DFT results

## SrPtAl3 (space group I4mm)
vdW-DF3-opt1 results
energy of formation: -0.7 eV per atom

## cubic Zr6AuSn (space group Pm-3)
hybrid DFT (HSE06) results
energy of formation: -0.4 eV per atom

## cubic Ti4PdPt3Ge4 (space group P-43m)
DFT (r2SCAN) results
energy of formation: -0.9 eV per atom

## NbMoPt6Zn4 (space group I4/mmm)
DFT (PBEsol) results
energy of formation: -0.6 eV per atom

## ZrIrAgIn (space group F-43m)
hybrid DFT (HSE06) results
energy of formation: -0.4 eV per atom

## Ra2LaRuO6 (space group Fm-3m)
hybrid DFT (HSE06) results
remark: not the ground state
energy of formation: -2.4 eV per atom

## stannite Cu2HgGeTe4
PET-OMat-S+D3(BJ) (machine-learned potential) results
energy of formation: 0.0 eV per atom

## TiSnS3Se (space group C2/m)
DFT (LDA) results
remark: doubtful: it includes the strain energy of another functional's geometry
energy of formation: -0.8 eV per atom

## Hf2Nb2VN5 (space group P3m1)
PET-OMAD-S (machine-learned potential) results
energy of formation: -1.4 eV per atom

## triclinic AgSbAsF12 (space group P1)
DFT (LDA) results
remark: doubtful: it includes the strain energy of another functional's geometry
energy of formation: -2.1 eV per atom

## K2TiTeO6 (space group Fm-3m)
mBEEF results
energy of formation: -2.1 eV per atom

## monoclinic ordered BaCaSi0.5Ge0.5S4 (space group Pm)
rev-vdW-DF2 results
energy of formation: -1.6 eV per atom

## rhombohedral Li5H4F (space group R-3m)
DFT (PBEsol) results
energy of formation: -0.9 eV per atom

## orthorhombic NiSi (space group Pnma)
DFT (PBEsol) results
energy of formation: -0.6 eV per atom
experiment: formation enthalpy -86.3 kJ/mol, or -0.447 eV/atom

## monoclinic Ag3In3Te5Se (space group Cm)
DFT (PBEsol) results
energy of formation: -0.2 eV per atom

## tetragonal YPdAlSi2 (space group I-4m2)
DFT (PBEsol) results
energy of formation: -0.8 eV per atom

## InAl2As2Bi (space group Pm)
rSCAN results
remark: doubtful: it includes the strain energy of another functional's geometry
energy of formation: -0.3 eV per atom

## monoclinic ordered KNa0.5Li0.5ZnO2 (space group Cm)
DFT (PBEsol) results
energy of formation: -1.4 eV per atom

## orthorhombic ordered In0.5Al0.5BP2 (space group Pmm2)
RPA@r²SCAN results
energy of formation: -0.2 eV per atom

## rhombohedral CaGa2Bi2O7 (space group R32)
DFT (r2SCAN) results
energy of formation: -1.9 eV per atom

## trigonal Ca2H3Br (space group P-3m1)
DFT (r2SCAN) results
energy of formation: -1.1 eV per atom

## triclinic Rb3LuBr5Cl (space group P1)
r²SCAN+D4 results
remark: doubtful: it includes the strain energy of another functional's geometry
energy of formation: -2.3 eV per atom

## tetragonal ordered Mg0.5Zn0.5O (space group P4/mmm)
RPA@r²SCAN results
energy of formation: -2.4 eV per atom

## trigonal BaMgNa2V2O8 (space group P-3)
DFT (LDA) results
energy of formation: -2.9 eV per atom

## zinc blende Si0.5Ge0.5
rSCAN results
energy of formation: 0.0 eV per atom

## MgYScAu2 (space group I-4m2)
AM05 results
remark: doubtful: it includes the strain energy of another functional's geometry
energy of formation: -0.6 eV per atom

## In4Ga2As3PSb2 (space group P1)
DFT (PBEsol) results
energy of formation: -0.2 eV per atom

## rhombohedral CdSe (space group R3m)
hybrid DFT (HSE06) results
remark: doubtful: it includes the strain energy of another functional's geometry
energy of formation: -0.8 eV per atom
experiment: CdSe (P63mc): formation enthalpy -136 kJ/mol, or -0.7048 eV/atom

## tetragonal HfTa2NbC4 (space group P4/mmm)
mBEEF results
energy of formation: -0.7 eV per atom

## monoclinic ordered Hf0.5Ti0.5SeTe (space group Pm)
optB88-vdW results
energy of formation: -1.1 eV per atom

## tetragonal AgLaZnIn2 (space group I-4m2)
DFT (PBEsol) results
energy of formation: -0.3 eV per atom

## tetragonal ordered Ta2Si0.75Ge0.25 (space group P422)
OFR2 results
energy of formation: -0.5 eV per atom